Simulation summary

Task: estimate the HSE06 hybrid DFT result for the (010) surface plane of Cd₄HgS₄Se (Imm2, #44) (8.3 Å thick layer).
Answer: calculated energy gap 1.97 eV

Task: estimate the HSE06 hybrid DFT result for ScAgTiSe₄ (Imma, #74).
Answer: calculated energy gap 0.36 eV

Q: What does HSE06 hybrid DFT give for the (110) surface plane of RhAsP (P2₁/c, #14) (8.0 Å thick layer)?
A: The calculated energy gap is 0.00 eV.

Task: estimate the HSE06 hybrid DFT result for the (112̄0) surface plane of Hf₂CSb (R3̄m, #166) (8.5 Å thick layer).
Answer: calculated energy gap 0.00 eV

Q: What does WC give for Cs₃AuO (P6₃/mmc, #194)?
A: The calculated energy gap is 1.41 eV.

Task: estimate the HISS result for the (112̄0) surface plane of CsScCdBr₆ (P312, #149) (10.5 Å thick layer).
Answer: calculated energy gap 4.79 eV

Q: What does r2SCANh give for Mg2Pb2TeSSe2 (P-1)?
A: The calculated energy gap is 1.61 eV.

Task: estimate the HSE06 hybrid DFT result for SrTeO4 (P2/c).
Answer: calculated energy gap 3.90 eV

Q: What does DFT (PBEsol) give for the (10-10) surface of SrMg2Ag2Sn2 (R-3m) (6.8 Å film)?
A: The calculated energy gap is 0.00 eV.

Q: What does HSE06 hybrid DFT give for the (110) surface plane of Sc₅AuAl₄ (P4/mmm, #123) (7.1 Å thick layer)?
A: The calculated energy gap is 0.00 eV.

As measured, SrTe (Fm-3m) has a smallest direct gap of 3.6 eV (optical spectroscopy).
Q: What does DFT (PBEsol) give for SrTe (P6₃/mmc, #194)?
A: The calculated energy gap is 1.68 eV.

Q: What does DFT (PBEsol) give for NbAu₄ (I4/m, #87)?
A: The calculated energy gap is 0.00 eV.

Task: estimate the HISS result for the (100) surface plane of SrZnOTe (Cmc2₁, #36) (8.5 Å thick layer).
Answer: calculated energy gap 3.55 eV

Task: estimate the r2SCAN meta-GGA result for HgSnS (P2₁/m, #11).
Answer: calculated energy gap 0.00 eV

Experiment gives MgWO4 (P2/c) a band gap of 4.06 eV (wolframite, monoclinic).
Q: What does LAK give for wolframite-type MgWO₄?
A: The calculated energy gap is 3.76 eV.

Q: What does DFT (PBEsol) give for the (100) surface plane of VMoN (P4/nmm, #129) (4.3 Å thick layer)?
A: The calculated energy gap is 0.00 eV.

Q: What does DD-r2SCANH give for NaLi₃C₄N₄ (Pm, #6)?
A: The calculated energy gap is 10.68 eV.

Task: estimate the r2SCAN meta-GGA result for Sn2HgS3 (I4/mmm).
Answer: calculated energy gap 0.00 eV

Q: What does vdW-DF3-opt2 give for the (101̄0) surface plane of Hf₂AlC MAX phase (11.2 Å thick layer)?
A: The calculated energy gap is 0.00 eV.

In experiments on bulk Ta2Se (P4/nmm), the band gap is 0 eV (a metal, no gap).
Task: estimate the r2SCAN+D3(BJ) result for a sheet of Ta2Se (P4/nmm) (1 layer).
Answer: calculated energy gap 0.00 eV

Task: estimate the r2SCAN+rVV10 result for the (100) surface plane of barite-type KBF₄ (4.3 Å thick layer).
Answer: calculated energy gap 8.55 eV

Experimentally, bulk BaSn3 (P63/mmc) has a band gap of 0 eV (metallic, no gap).
Task: estimate the DFT (PBEsol) result for the (0001) surface plane of BaSn₃ (P6₃/mmc, #194) (5.4 Å thick layer).
Answer: calculated energy gap 0.00 eV

Q: What does vdW-DF-cx give for the (100) surface plane of CsTaSBr₄ (C2, #5) (5.6 Å thick layer)?
A: The calculated energy gap is 2.06 eV.

Q: What does r2SCAN meta-GGA give for the (110) surface plane of CoNiZnGe (F4̄3m, #216) (4.0 Å thick layer)?
A: The calculated energy gap is 0.00 eV.

Q: What does r2SCAN meta-GGA give for a (100) film of SrB2C2 (about 8 Å thick ({110} on the underlying tetragonal axes), with P for the outermost B)?
A: The calculated energy gap is 0.00 eV.

Task: estimate the HSE06 hybrid DFT result for GaAlSe₃ (Cc, #9).
Answer: calculated energy gap 2.49 eV

When bulk BaAl2S4 (cubic, Pa-3) is measured, the band gap is 4.1 eV.
Task: estimate the DFT-LDA result for the (100) surface plane of BaAl₂S₄ (I422, #97) (15.3 Å thick layer).
Answer: calculated energy gap 3.20 eV

Q: What does PBEsol+DMFT give for the (101̄0) surface plane of Fe₃Co₂Pt (P3̄m1, #164) (3.5 Å thick layer)?
A: The calculated energy gap is 0.00 eV.

Q: What does HISS give for Ca₃Ag₂Zn₇ (R3̄m, #166)?
A: The calculated energy gap is 0.00 eV.

Task: estimate the HSE06 hybrid DFT result for FePtPd₆Ni₈ (Cmmm, #65).
Answer: calculated energy gap 0.00 eV

Experimentally, Li3TaO4 (alloy, Fm-3m) has a band gap of 4.65 eV.
Q: What does DFT-LDA give for Li₃TaO₄ (I4̄3m, #217)?
A: The calculated energy gap is 4.45 eV.

Task: estimate the rMGGAC result for a (110)-oriented film of RuB₂ (ca. 7 Å thick, outermost boron exchanged for carbon).
Answer: calculated energy gap 0.00 eV